Simulation summary

Compound	Space group	Case	Theory	Result	measured
orthorhombic ZnBeSe2	Pmc21, No. 26	carriers: holes	PBEsol, with HSE06's band energies	μ_h (best axis, full matrix elements) 190 cm² V⁻¹ s⁻¹; p-type weighted mobility μ_p(m_d*/m_0)^(3/2) 50 cm² V⁻¹ s⁻¹; τ_m (holes) 36 fs; abs(S) at n_h = 10¹⁸ cm⁻³ (same model) 390 μV K⁻¹; acoustic-phonon share of the inverse hole mobility 1/μ_h (nearest 5%) 5 %; hole density-of-states effective mass (HSE06 bands) 0.60 mₑ	-
tetragonal Cr2SbO6 (101)	P42/mnm, No. 136	-	DFT-r2SCAN	surface energy σ 1.5 J/m²	-
triclinic Ca4Pb4Mg4W3TeO24	P1, No. 1	-	a hybrid's calculation of manganese's light (HSE06 ΔSCF on r2SCAN+U's structure, scaled to measurement)	Mn²⁺ emission energy 1.55 eV	-
monoclinic FePt3Sb3As3Te2	P21, No. 4	neutral Sb vacancy (VSb)	r2SCAN+rVV10	change in total cell magnetization due to one vacancy 0.98 Bohr magnetons	-
rhombohedral NaTaN2	R3, No. 146	temperature: 1200	PET-MAD corrected by r2SCAN, by classical dynamics	mean linear thermal expansion coefficient from 300 to 1200 K by molecular dynamics with a DFT-corrected potential 12.2 10⁻⁶/K	-
β-NiAl	-	-	DFT-r2SCAN	net transport spin polarization along the majority-spin direction 0.00 %; minimum plasma energy ħω_p over all directions 7.34 eV; maximum plasma frequency over all directions 7.34 eV; ρλ figure of merit 7.3 10⁻¹⁶ Ω m²; (ρλ)_min (best transport axis) 7.3 10⁻¹⁶ Ω m²; resistivity times electron mean free path along the axis where the product is largest 7.3 10⁻¹⁶ Ω m²	-
MnSb10Te7	P-3m1	-	r2SCAN+rVV10	bulk modulus K 40 GPa	-
monoclinic Sr2ErNbO6	C2/m, No. 12	-	DFT-r2SCAN	formation energy from the elements -3.4 eV atom⁻¹	-
Th3AsN3	P42/mnm	-	r2SCANh	computed minimum direct band gap 1.79 eV; computed energy gap including spin-orbit interaction 1.75 eV; density 9.31 g/cc; formation energy ΔE_cp relative to the most competing phases -13 meV/atom	-
ScNi4Si	Cmmm	interstitial C	DFT-r2SCAN	binding energy E_b of one inserted C atom -1.61 eV; relaxation volume Ω_rel of an interstitial carbon atom 10.2 Å^3; change in total magnetization of the cell upon insertion of one C atom 0.00 Bohr magnetons	-
Na3Ca2Th3F18	I-43m	-	r2SCAN+rVV10	density 5.48 g/cc; formation energy ΔE_cp relative to the most competing phases 52 meV/atom; energy of cohesion 5.66 eV atom⁻¹	-
triclinic Ca15Zn4BeO20	P1, No. 1	-	r2SCANh	ε_s 15	-
YSiO	R-3m	-	DFT-PBEsol	formation energy from the elements -2.2 eV atom⁻¹	-
orthorhombic Co15Ni2Sn	Cmcm, No. 63	-	DFT-r2SCAN	weighted surface energy of the Wulff shape 0.90 J/m²; largest {hkl} Wulff area fraction 73 %; degree of elongation of the equilibrium particle shape 1.01	-
tetragonal PbYO	P4/nmm, No. 129	-	DFT-r2SCAN	V/N 21 Å³/atom	-
monoclinic AgZnF4	Pc, No. 7	-	DFT-r2SCAN	density 5.50 g/cc; formation energy ΔE_cp relative to the most competing phases 17 meV/atom; energy of cohesion 3.25 eV atom⁻¹	-
tetragonal HfGeAs (001)	P4/nmm, No. 129	-	DFT-r2SCAN	surface energy σ 0.8 J/m²	-
Heusler TiMnCo2	-	copper dissolved at low concentration	DFT-r2SCAN	ΔH_sol(Cu) 0.30 eV; solution enthalpy ΔH_sol of Cu at the solid solubility limit 0.42 eV; lattice volume change per dissolved copper atom 4.7 Å^3; enthalpy of solution at saturation relative to that from the pure element 0.12 eV	-
cubic HgSe	Pa-3, No. 205	-	r2SCAN+rVV10	magnetization M 0.0 μB per atom	-
monoclinic Mg2CdBe2Te5	P21, No. 4	-	DFT-HSE06	computed electronic band gap 3.1 eV	-
triclinic Ba8Sr7Hg(O2)16	P1, No. 1	-	DFT-r2SCAN	V/N 16 Å³/atom	-
CuP2O6	C2/c	-	DFT-r2SCAN	modulus of rigidity 28 GPa; Young modulus 69 GPa	-
rhombohedral Sc6TaTe7I7	R32, No. 155	-	r2SCAN+D4	density 5.04 g/cc; formation energy ΔE_cp relative to the most competing phases 113 meV/atom	-
monoclinic TiO2	C2/m, No. 12	-	DFT-r2SCAN	bulk modulus K 191 GPa	TiO2 (rutile, P42/mnm): bulk modulus = 206 GPa
orthorhombic La6Rh5	Amm2, No. 38	-	DFT-r2SCAN	magnetization M 0.0 μB per atom	-
orthorhombic InBF4 (102)	Pnma, No. 62	-	DFT-r2SCAN	surface energy σ 0.1 J/m²	-
rhombohedral Sc13Hf15N29	R3m, No. 160	-	r2SCAN+rVV10	magnetization M 0.0 μB per atom	-
MgNiO2	R-3m	-	DFT-HSE06	computed minimum direct band gap 5.24 eV; density 5.21 g/cc; formation energy ΔE_cp relative to the most competing phases 11 meV/atom	-
rhombohedral Tl2Mo3O12	R-3, No. 148	-	r2SCAN+U	computed electronic band gap 3.3 eV	-
orthorhombic Th3UC4 (201)	Cmmm, No. 65	-	DFT-r2SCAN	non-dissociative NH3 adsorption energy with the r2SCAN functional -0.60 eV	-
ScCu4Al	F-43m	-	DFT (LDA)	density 6.95 g/cc; DOS(E_F) 0.16 per eV per atom	-
tetragonal ZnInS2Cl	P-4, No. 81	-	DFT-HSE06	computed minimum direct band gap 2.77 eV; computed energy gap including spin-orbit interaction 2.74 eV; density 3.66 g/cc; formation energy ΔE_cp relative to the most competing phases 20 meV/atom	-